Calculated properties

revPBE+D3 predicts that ordered Si0.5Ge2.5N4 (#166) has a hole mass (harmonic mean over directions) of 0.781 m_e.

DFT (PBE) gives Ta2NbC3 (Immm) a lattice constant a of 3.166 Å, a lattice constant b of 4.482 Å, a lattice constant c of 9.507 Å, a density of 12.08 g/cm³, a mean distance to the nearest neighbour of 2.233 Å and a shortest distance between two atoms of 2.230 Å.

PW91 predicts that Li2MnO2(0001) (#164) (d_slab = 10.5 Å) has a magnetic moment of 1.00 μB/atom.

DFT (PBEsol) predicts that NbTe4 (#124) has a lattice constant a of 6.487 Å, a lattice constant c of 6.787 Å, a density of 7.015 g/cm³, a mean distance to the nearest neighbour of 2.868 Å and a mean distance from Nb to its 8 nearest neighbours of 2.868 Å. As measured, NbTe4 (P4/mcc) has a = 6.362, c = 6.837 Å (diffraction).

DFT (PBE) predicts that ZnSiN2 (#166) has a lowest optical phonon at the zone centre (negative if imaginary) of 82.81 cm⁻¹.

DFT (r2SCAN) predicts that AuTl2 (I4/mcm) (remark: doubtful: it includes the strain energy of another functional's geometry) has a formation energy of -0.03 eV/atom.

PET-OMAD-S+D3(BJ) (machine-learned potential) predicts that SnGe5C6 (#157) has a shear modulus (Hill average) of 131.8 GPa, a Young's modulus (Hill average) of 315.9 GPa, a highest zone-centre vibration of the computed cell of 758.9 cm⁻¹, an energy of mixing from SnC and GeC in the P63mc structure of 19.36 meV/atom, a Poisson's ratio (Hill average) of 0.199 and a Vickers hardness (empirical estimate) of 19.90 GPa.

DFT (PBEsol) predicts that neutral V_Al in TiNbRu4Al2 (#166) (periodic cell with 32 atoms) (remark: doubtful) has a density of states within about 0.4 eV of the Fermi level of 0.654 states/eV per atom.